PBEsol run on Na2CdSnSe4 [I-42m] finished: volume = 24.6 Å³/atom
r2SCAN+rVV10 run on Zr4Ir3Co [Pm] finished: volume = 17.7 Å³/atom
PET-MAD-S 1.6 (machine-learned potential) run on AgAlS2 [Pna21] finished: volume = 21.4 Å³/atom [measured: AgAlS2 (P3m1): volume 18.14 Å³/atom (diffraction)]
r2SCAN run on CaZn3PS2Cl [Immm] finished: volume = 19.1 Å³/atom